Computed values

formula, space group, case, method, result, experiment
Re2O7, R-3, -, HSE06, calculated energy band gap 5.04 eV, -
Li3SnF6, R-3, -, HSE06, calculated E_g^dir 4.45 eV; calculated band gap with SOC 4.36 eV, -
Ca3Mg5F16, P21/c, -, r2SCAN+rVV10, calculated energy band gap 7.64 eV, -
Ce3Pd2O8, I4/mmm, (112) surface, the study of adsorption in HSE06+D4 (starting from r2SCAN's structures), ΔE_ads(H2O) at the HSE06-D4 level -1.53 eV; ΔE_ads(NH3) at the HSE06-D4 level -2.01 eV; E_ads(H2O) − E_ads(NH3) (HSE06+D4) 0.48 eV, -
SrHg3Ti4O12, Im-3, -, r2SCAN, ρ_calc 7.76 g cm⁻³; energy above the convex hull of competing phases 40 meV/atom; crystal binding energy relative to isolated atoms 5.24 eV per atom, -
Co2Zn, Cmcm, -, r2SCAN, atomic volume 11.5 Å³/atom, -
Sr3Bi4Sb2O18, P321, -, r2SCAN+rVV10, compression modulus 92 GPa, -
LiBeB5As, P21/c, -, r2SCAN+rVV10, ΔH_f -0.17 eV per atom, -
BaIn4O7, Cmcm, -, r2SCAN, ΔH_f -1.94 eV per atom, -
Mg6Zn11As2Te14, Fmm2, -, r2SCAN, atomic volume 29.1 Å³/atom, -
Ba2MgTe3, Pnma, -, HSE06, ΔH_f -1.71 eV per atom, -
Ca5Mg4N6, C2/m, (001) surface plane, r2SCAN, ionization energy 2.66 eV, -
Pt4Ga3Ge4, P63/mmc, -, r2SCAN, ΔH_f -0.46 eV per atom, -
FeIrSn, F-43m, (331) surface plane, r2SCAN, surface energy 1.57 J/m^2, -
Bi4Ti3O12, P-1, -, PBEsol, atomic volume 12.8 Å³/atom, Bi4Ti3O12 (Fmmm): volume = 12.97 Å³/atom (diffraction)
TlCuMgCdS4, I-4, -, r2SCAN+rVV10, ρ_calc 4.85 g cm⁻³; energy above the convex hull of competing phases 40 meV/atom; crystal binding energy relative to isolated atoms 3.48 eV per atom, -